At the r2SCAN level, Ca$_{3}$Ga$_{5}$ [Cmcm] shows a bulk modulus of 53 GPa. At the r2SCAN level, Cu$_{2}$TeS [P$\bar{4}$m2] shows a bulk modulus of 77 GPa. At the r2SCAN+rVV10 level, Te$_{17}$Se$_{12}$ [P1] shows a bulk modulus of 12 GPa. According to r2SCAN, Hf$_{3}$Pt$_{3}$Sb$_{4}$ [I$\bar{4}$3d] has a bulk modulus of 142 GPa. According to r2SCAN+U, RbCoCrF$_{6}$ [C2/m] has a bulk modulus of 51 GPa. At the r2SCAN level, Li$_{2}$SrCl$_{4}$ [I$\bar{4}$] shows a bulk modulus of 29 GPa. According to r2SCAN, Mn$_{3}$CoP$_{4}$ [Pm] has a bulk modulus of 124 GPa. At the r2SCAN level, CuNi$_{3}$O$_{6}$ [P1] shows a bulk modulus of 115 GPa. According to r2SCAN, ZnInAlS4 [P3m1] (no spin) has a bulk modulus of 47 GPa. At the r2SCAN level, CaY$_{6}$Si$_{2}$S$_{14}$ [P3] shows a bulk modulus of 73 GPa. At the r2SCAN+rVV10 level, Ga2Te2S [Imm2] shows a bulk modulus of 31 GPa. According to r2SCAN, MnCu4In [P63mc] has a bulk modulus of 127 GPa. According to r2SCAN+rVV10, Sb6O13 [Cm] has a bulk modulus of 112 GPa. According to r2SCAN+rVV10, AgPd$_{2}$Se$_{3}$ [P$\bar{3}$m1] has a bulk modulus of 70 GPa. At the r2SCAN level, TiCrMn [Amm2] shows a bulk modulus of 104 GPa. According to r2SCAN, Cu$_{2}$AlS$_{3}$ [Cc] has a bulk modulus of 87 GPa. According to r2SCAN, the calcium gold nitride Ca3AuN [Pm-3m] has a bulk modulus of 60 GPa. According to r2SCAN, Ba9Sc2Si6O24 [R-3] has a bulk modulus of 90 GPa. According to r2SCAN, LiAg$_{3}$O$_{2}$ [Ibam] has a bulk modulus of 80 GPa. At the r2SCAN level, Rb$_{2}$Sr$_{3}$I$_{8}$ [R$\bar{3}$m] shows a bulk modulus of 10 GPa. At the r2SCAN level, Ca2PH [R-3m] shows a bulk modulus of 30 GPa. According to r2SCAN, NbNi$_{4}$As$_{2}$ [P4$_{2}$/mnm] has a bulk modulus of 202 GPa. According to r2SCAN, Y2Ir [Pnma] has a bulk modulus of 75 GPa. At the r2SCAN+U level, pyrophanite (manganese titanate) shows a bulk modulus of 176 GPa. In experiments on MnTiO3 (R-3), the bulk modulus is 170 GPa.